Calculated properties

Compound & Space group & Case & experiment & Theory & Remark & Result \\
\hline
monoclinic Al$_3$B$_5$N$_8$ & Pm, #6 & at 2 GPa & - & HSE06@PBE & - & computed lowest direct band-gap energy E$_{dir}$ 3.344 eV \\
tetragonal PbSc$_2$SnO$_6$ & P4/mmm, #123 & - & - & PBE & - & mass per unit volume 6.217 g/cc; nearest-neighbor distance averaged over all atoms 2.194 Å; unit-cell parameter a 4.088 Å; c lattice constant 8.181 Å; mean distance between the scandium site and the 6 closest atoms 2.053 Å \\
hexagonal MoReSe$_4$ & P-6m2, #187 & - & - & vdW-DF-cx & - & ΔE$_f$ -0.38 eV per atom \\
YAlSe3 & Pm-3m & at 2.5 GPa & - & PBE & - & cell volume per atom 22.7 Å3/atom \\
tetragonal Mn$_6$AuInC$_2$ & P4/mmm, #123 & - & - & MACE-MPA-0 (machine-learned potential) & - & G$_H$ 78.08 GPa; Young's modulus E in the Hill approximation 196.2 GPa; stiffness matrix element C11 236.4 GPa; stiffness matrix element C12 82.32 GPa; stiffness matrix element C13 83.51 GPa; stiffness matrix element C33 235.1 GPa \\
W$_2$MoS$_6$ & - & atomically thin sheet, in-plane ε$_{xx}$ = ε$_{yy}$ = +0.5% & - & GFN1-xTB (tight binding) & - & m$_h$* (harmonic average over directions) 1.093 m_e; strain energy per atom 0.602 meV atom⁻¹; avg. in-plane σ$_{2D}$ (tension > 0) 0.626 N/m \\
rhombohedral MnVO$_3$ & R-3, #148 & at 1.5 GPa & - & PBEsol & - & total magnetic moment per atom 0.80 μ_B/atom \\
InCu7O4 & C2/m & +1.5% biaxial strain in the (001) plane & - & PBEsol & - & minimum optical phonon frequency ω$_{min}$ at the Γ point (imaginary modes negative) 32.76 1/cm \\
rhombohedral CoCu$_3$Al$_3$ & R3m, #160 & -1.2% (0001) biaxial strain & - & PBEsol & - & unit-cell parameter a 2.661 Å; c lattice constant 42.46 Å; mass per unit volume 6.324 g/cc; nearest-neighbor distance averaged over all atoms 2.506 Å; shortest center-to-vertex distance in the Cu coordination polyhedron 2.540 Å; maximum first-shell bond length around copper 2.661 Å \\
cubic CuIn & Pm-3m, #221 & - & - & AM05 & - & cell volume per atom 16.9 Å3/atom \\
Rb2AgFeF6 & I4/mmm & - & - & PBE+U & - & largest local magnetic moment (spin contribution) 4.390 Bohr magnetons \\
NaCl & - & - & - & PBE+D3(BJ) & - & conduction-band effective mass 0.40 m_e \\
rhombohedral Mg$_2$CdZnO$_4$ & R3m, #160 & at 4.5 GPa & - & PET-OMat-S (machine-learned potential) & - & cell volume per atom 10.5 Å3/atom \\
monoclinic LiBO$_2$ & P2$_1$/c, #14 & -0.5% (001) biaxial strain & - & PBEsol & doubtful & m$_h$* (harmonic average over directions) 2.099 m_e \\
orthorhombic CoFe & Cmmm, #65 & - & CoFe (Pm-3m): ordered moment = 2.9 μB (for Fe, ordered alloy, neutron diffraction and magnetometer) & optB88-vdW & - & electronic density of states near the Fermi level (within about 0.2 eV) 0.931 states/eV per atom; Fermi-surface average of v$_F$ 3.522 10⁵ m/s; degree of spin polarisation around E$_F$ -64.92 %; largest local magnetic moment (spin contribution) 2.546 Bohr magnetons; energy relative to the Amm2 phase 1.31 meV atom⁻¹ \\
monoclinic WGeSi$_2$O$_8$ & Pm, #6 & - & - & PET-OMAD-S+D3(BJ) (machine-learned potential) & - & cell volume per atom 8.9 Å3/atom \\
orthorhombic Cd$_2$MgZnTe$_4$ & Aem2, #39 & - & - & PBEsol & - & conduction-band effective mass 0.09 m_e \\
orthorhombic TiAl$_3$ & Cmmm, #65 & - & - & PET-OMat-S (machine-learned potential) & without LO-TO splitting & maximum zone-center phonon frequency (no LO-TO splitting) 368 1/cm \\
HfVO4 & P-4m2 & - & - & PBEsol & - & largest local magnetic moment (spin contribution) 0.964 Bohr magnetons \\
Fe2PCl & P-4m2 & - & - & PET-OMat-S (machine-learned potential) & without LO-TO splitting & maximum zone-center phonon frequency (no LO-TO splitting) 299 1/cm \\
ZrMoCN & P3m1 & - & - & PBEsol & - & minimum optical phonon frequency ω$_{min}$ at the Γ point (imaginary modes negative) 145.7 1/cm \\
monoclinic W$_2$Mo$_2$SSe$_7$ & Pm, #6 & (001) in-plane biaxial strain of +4.5%, no out-of-plane cell relaxation & - & GFN1-xTB (tight binding) & doubtful: it relaxed to a cell whose proportions differ from the given one's by over 8% & m$_h$* (harmonic average over directions) 0.598 m_e; strain energy per atom 41.07 meV atom⁻¹; average of the two in-plane principal stresses (tension taken as positive) 7.062 GPa \\
CoNi3Si4 & R3 & +2% biaxial strain in the (0001) plane & - & PBEsol & - & computed band gap 0.00 eV \\
PdNiGe2 & P21/c & -1.5% biaxial strain in the (001) plane & - & PBEsol & - & electronic density of states near the Fermi level (within about 0.4 eV) 0.329 states/eV per atom \\
trigonal InGaAsSb & P3m1, #156 & - & - & PET-OMAD-S (machine-learned potential) & - & G$_H$ 24.97 GPa; Young's modulus E in the Hill approximation 64.34 GPa; stiffness matrix element C11 85.71 GPa; stiffness matrix element C12 37.75 GPa; stiffness matrix element C13 26.18 GPa; stiffness matrix element C33 104.3 GPa \\
spinel CdCr2Se4 & Fd-3m & +2% uniaxial strain along [111] & unstrained CdCr2Se4 (Fd-3m): saturation moment per atom = 0.8571 μB (powder, SQUID magnetometry at low temperature) & PBE & - & total magnetic moment per atom 0.86 μ_B/atom \\
Sc5Al2N7 & C2/m & -0.5% biaxial strain in the (001) plane & - & PBEsol & - & maximum first-shell bond length around nitrogen 2.249 Å; relative change in the (001) interplanar spacing 0.291 % \\
LaInGe & P-6m2 & - & - & PBE & - & electronic density of states near the Fermi level (within about 0.2 eV) 0.289 states/eV per atom; Fermi-surface average of v$_F$ 4.755 10⁵ m/s \\
orthorhombic FePtMn & Imm2, #44 & - & - & PBE+rVV10L & not the ground state; doubtful: it includes the strain energy of another functional's geometry & ΔE$_f$ -0.06 eV per atom \\
YRh3C & Pm-3m & -1.5% uniaxial strain along [111] & - & LDA & without LO-TO splitting & maximum zone-center phonon frequency (no LO-TO splitting) 432 1/cm \\
tetragonal BaSrTi$_2$O$_6$ & P4/mmm, #123 & P4/mmm-type order, 67% pairs of dissimilar atoms & - & PBEsol & - & configurational energy (Fm-3m ordering taken as zero) -3.161 meV atom⁻¹ \\
tetragonal CdZnS$_2$ & P-4m2, #115 & - & - & LDA & - & m$_h$* (harmonic average over directions) 0.302 m_e \\